Computed values

praseodymium palladium germanide Pr3Pd2Ge3 (Cmcm) / r2SCAN meta-GGA / volume: 23.3 Å^3/atom
orthorhombic CaZrO3 (Pnma) / r2SCAN meta-GGA / ΔHf: -3.60 eV atom⁻¹; vs measured: formation enthalpy -1766.9 kJ/mol, or -3.6625 eV/atom (298 K)
beta-Ti3Au (Pm-3n) / GGA-PBEsol / modulus of rigidity: 79.4 GPa / Young modulus: 203 GPa
Li5Cu6(P2O7)4 (P-1) / r2SCAN+U / calculated Eg: 0.00 eV
Th-Fe-Co compound ThFe4Co (P-6m2) / r2SCAN meta-GGA / ΔHf: -0.03 eV atom⁻¹
body-centered cubic V / the RPA on the volume (on r2SCAN's orbitals) / V0 (RPA): 13.77 Å^3/atom; vs measured: volume 13.94 Å³/atom (diffraction)
(10-10)-oriented NiAs-type MnSe surface (P63/mmc) / r2SCAN meta-GGA / E_surf: 0.60 J/m^2
lithium copper indium selenide LiCuIn2Se4 (I-4), (110) surface / r2SCAN meta-GGA / E_surf: 0.79 J/m^2
titanium vanadium oxide TiV3O9 (Cc) / r2SCAN+U / modulus of rigidity: 29 GPa / Young modulus: 71 GPa
ZrGa2-type TiAl2 / anisotropic Eliashberg theory in r2SCAN / anisotropic Migdal–Eliashberg critical temperature Tc calculated with r²SCAN: 0.0 K
rubidium lithium lead oxide RbLiPbO3 (P21/m) / r2SCAN+rVV10 / ΔHf: -1.51 eV atom⁻¹
AgInI4 (I-4), (100) surface / r2SCAN+rVV10 / ionisation energy: 6.53 eV